In the lab, GeSb2Te4 (phase not stated) shows a formation enthalpy of -92 kJ/mol.
Task: estimate the PBEsol result for GeSb2Te4 [No. 119].
Answer: formation energy 0.0 eV/atom

Q: What does WC give for Cd2HgF6 [No. 164]?
A: The formation energy is -1.9 eV/atom.

Q: What does SevenNet-0+D3(BJ) (machine-learned potential) give for CdInAlO4 [R3m]?
A: The formation energy is -2.0 eV/atom.

Task: estimate the revPBE result for Sc2Al3GaN6 [No. 99] (remark: doubtful: it includes the strain energy of another functional's geometry).
Answer: formation energy -1.2 eV/atom

Task: estimate the rVV10 result for TaWSe4 [No. 187].
Answer: formation energy -0.6 eV/atom

Q: What does PBE give for LaV4Al8 [No. 139]?
A: The formation energy is -0.2 eV/atom.

Q: What does PBEsol give for Re2N3F3 [No. 5]?
A: The formation energy is -0.8 eV/atom.

Task: estimate the PBEsol result for ordered ZnS0.5Se0.5 [No. 216] (remark: doubtful: it includes the strain energy of another functional's geometry).
Answer: formation energy -0.7 eV/atom

Q: What does r2SCAN give for ordered In0.4Ga0.6P0.8As0.2 [No. 44] (remark: doubtful: it includes the strain energy of another functional's geometry)?
A: The formation energy is -0.4 eV/atom.

Experimentally, RhO2 (P42/mnm) has a formation enthalpy of -244.9 kJ/mol (powder, 298.15 K, solid-state EMF cell).
Q: What does MACE-MPA-0 (machine-learned potential) give for RhO2 [No. 225]?
A: The formation energy is -0.7 eV/atom.

Q: What does PBE give for YIn4N5 [No. 71]?
A: The formation energy is -0.1 eV/atom.

Task: estimate the revTPSS result for ScZn2 [No. 139] (remark: doubtful: it includes the strain energy of another functional's geometry).
Answer: formation energy -0.3 eV/atom

Task: estimate the PBE result for GaCu [P3m1].
Answer: formation energy 0.0 eV/atom

Task: estimate the PET-OMat-S (machine-learned potential) result for Mo10Ge3Si3 [Fmm2].
Answer: formation energy -0.2 eV/atom

Task: estimate the rVV10 result for SbVS4 [No. 187].
Answer: formation energy -0.4 eV/atom

Q: What does SevenNet-0 (machine-learned potential) give for ordered ReS1.25Te0.75 [No. 6] (remark: doubtful: it includes the strain energy of another functional's geometry)?
A: The formation energy is -0.3 eV/atom.

Q: What does PBE give for ZnHfO3 [No. 161]?
A: The formation energy is -2.6 eV/atom.

Task: estimate the PBEsol result for Mn3Co3Al2 [No. 115].
Answer: formation energy -0.1 eV/atom

Task: estimate the r2SCAN result for BaMoSb2 [No. 139] (remark: doubtful: it includes the strain energy of another functional's geometry).
Answer: formation energy -0.5 eV/atom

Task: estimate the PET-OMat-S (machine-learned potential) result for HfSiN2 [P-6m2].
Answer: formation energy -0.4 eV/atom

Experiment gives Sb2O3 (cubic, Fd-3m) a formation enthalpy of -708.8 kJ/mol (298 K).
Q: What does MACE-MPA-0 (machine-learned potential) give for Sb2O3 [No. 114]?
A: The formation energy is -1.5 eV/atom.

Experimentally, Al2Cu (I4/mcm) has a formation enthalpy of -9.75 kcal/mol (298 K).
Task: estimate the PET-MAD-S 1.6 (machine-learned potential) result for fluorite-type Al2Cu.
Answer: formation energy -0.2 eV/atom

Task: estimate the PBEsol result for PtTaRu2 [No. 225].
Answer: formation energy 0.0 eV/atom

Task: estimate the PET-OMAD-S (machine-learned potential) result for HfZr2N3 [P-3m1].
Answer: formation energy -2.0 eV/atom

Q: What does LDA give for TaWS3Te [No. 156] (remark: doubtful: it includes the strain energy of another functional's geometry)?
A: The formation energy is -0.8 eV/atom.

Q: What does PBE+D3(BJ) give for Sn3ZrSe8 [P-3m1]?
A: The formation energy is -0.6 eV/atom.

Task: estimate the LDA result for PbHgSe2 [P3m1].
Answer: formation energy -0.2 eV/atom

Task: estimate the PBE+U result for EuPd2Ge [No. 62].
Answer: formation energy -0.7 eV/atom

Q: What does PBE give for Ga3Al2N4As [No. 160]?
A: The formation energy is -0.6 eV/atom.

Q: What does LDA give for Hf3AlC2 MAX phase (remark: doubtful: it includes the strain energy of another functional's geometry)?
A: The formation energy is -0.8 eV/atom.

Task: estimate the PBE result for Ni3GeSi2 [No. 25].
Answer: formation energy -0.4 eV/atom

Q: What does vdW-DF give for La2Cu2ZnSn [No. 7] (remark: doubtful: it includes the strain energy of another functional's geometry)?
A: The formation energy is -0.3 eV/atom.